Within HSE06, a (101)-oriented surface of Zr5Ga3 (I4/mcm, tetragonal) (11.9 Å thick) is found to have a density of states within about 0.2 eV of the Fermi energy of 0.797 states/eV per atom.
A (110)-oriented surface of Ir8In (I4/mmm, tetragonal) (11.6 Å thick) was studied in HSE06, where its density of states within about 0.2 eV of the Fermi energy equals 0.863 states/eV per atom.
A (10-11)-oriented surface of Mo2Al (P-3m1, trigonal) (4.4 Å thick) was studied in r²SCAN, where its mean nearest-neighbour (NN) spacing equals 2.482 Å, its extent of the slab's atomic coordinates along the surface normal equals 3.227 Å and its closest atom–atom distance equals 2.376 Å.
Within HSE06, a Pd substitutional on W in barium tungsten oxide (C2/c, monoclinic) (substitution level 1/4) is found to have a calculated largest spacing between adjacent energy levels near the Fermi level of 2.797 eV and a calculated gap between the highest occupied and lowest unoccupied levels of 2.488 eV.
Within PBEsol, the neutral Hf self-interstitial in α-hafnium metal (36-atom host supercell, chemical potentials taken from the elemental phases) (remark: doubtful: two programs disagree under PBEsol) is found to have a formation energy E_f of 4.52 eV.
Within PBEsol, a Pb substitutional on Sn in Li2Sn2Se3 (P-1, triclinic) (substitution level 1/10) is found to have a ΔE_sub of -0.15 eV.
Within PET-OMat-S (machine-learned potential), a Ti substitutional on Hf (next to 6 N) in Hf2Nb2CN3 (P4/mmm, tetragonal) (substitution level 1/8) is found to have a ΔE_sub of 0.32 eV.
A Sr substitutional on Ba in BaAg2Sb2 (Cmme, orthorhombic) (substitution level 1/6) was studied in r²SCAN, where its cell parameter a equals 6.792 Å, its unit cell dimension b equals 6.797 Å, its c lattice constant equals 11.76 Å, its mean dopant-site bond length (CN = 16) equals 3.715 Å and its volumetric strain based on volume per atom equals -0.670 %.
The (11-20) surface of MoAlN2 (P3m1) (7.5 Å film) was studied in r²SCAN+SOC, where its work function Φ equals 3.61 eV.
Within HSE06, a neutral Pd-on-In antisite in Mg5Pd4In4 (P-1, triclinic) (simulation box of 26 atoms) is found to have a density of states within about 0.4 eV of the Fermi energy of 0.266 states/eV per atom.
A 2D slab of NbNi2Te2Se (P21/m, monoclinic) (thickness 1 layer) was studied in rVV10, where its enthalpy of formation equals -0.27 eV per atom.
The (001) surface of Mg5MnPt6 (Immm) (12.4 Å film) was studied in r²SCAN, where its calculated band-gap energy equals 0.00 eV.
Experimentally, Mn2GeSe4 (Pnma) has a volume of 23.35 Å³/atom (diffraction). Within r²SCAN, Mn2GeSe4 (I-42m, tetragonal) (remark: not the ground state) is found to have a volume of 26.9 A^3/atom.
Within HISS, a 2D slab of GaAl3N3Sb (remark: doubtful) is found to have a density of states within about 0.4 eV of the Fermi energy of 0.083 states/eV per atom.
A (010)-oriented surface of Sr3Al2Si2 (Immm, orthorhombic) (4.8 Å thick) was studied in HSE06, where its density of states within about 0.2 eV of the Fermi energy equals 0.824 states/eV per atom.
MgBeZnTe3 (P3m1, trigonal) was studied in r²SCAN+D3(BJ), where its conduction-band effective mass equals 0.17 mₑ.
ordered Ba0.5Sr1.5Au3 (Amm2, orthorhombic) was studied in PET-OMAD-S (machine-learned potential), where its G_VRH equals 15.47 GPa, its E_Hill equals 41.49 GPa, its ω_max(Γ) of the simulation cell equals 139.8 cm^-1, its ΔH_mix relative to Ba2Au3 (Cmcm) and Sr2Au3 (Cmcm) equals 14.33 meV atom⁻¹, its Poisson's ratio (Voigt–Reuss–Hill average) equals 0.341 and its polycrystalline longitudinal sound velocity equals 2.579 km/s.
Within PBEsol, a (0001) film of Co2AlGe2 (about 9 Å thick (on the ordered crystal's own axes), with Sn for the outermost Ge) is found to have a work function Φ of 4.17 eV.
A La substitutional on Sr in Sr2Pt4GaAl3 (C222, orthorhombic) (substitution level 1/6) was studied in vdW-DF-C09 (remark: doubtful: it includes the strain energy of another functional's geometry), where its ΔE_sub equals -0.32 eV.
Within PBEsol, a (100)-oriented surface of CCOC (I4/mmm, tetragonal) (7.6 Å thick) is found to have a work function Φ of 5.11 eV.
A Bi substitutional on Ca in CaV2O5 (P21/m, monoclinic) (substitution level 1/4) was studied in PBEsol (remark: doubtful: it relaxed to a cell whose proportions differ from the given one's by over 8%), where its calculated largest spacing between adjacent energy levels near the Fermi level equals 0.291 eV and its calculated gap between the highest occupied and lowest unoccupied levels equals 0.000 eV.
Zn2In3MnS8 (R-3m, rhombohedral) was studied in OFR2, where its magnetic moment per atom equals 0.29 μB/atom.
A (110)-oriented surface of full-Heusler NbNi2Ga (4.2 Å thick) was studied in LDA, where its density of states within about 0.2 eV of the Fermi energy equals 0.893 states/eV per atom.
Within r²SCAN+rVV10, the neutral Ba self-interstitial in BaOsCoO6 (P312, trigonal) (simulation box of 27 atoms) is found to have a total spin magnetic moment of the cell of 3 μB and a largest local magnetic moment (spin contribution) of 0.887 μB.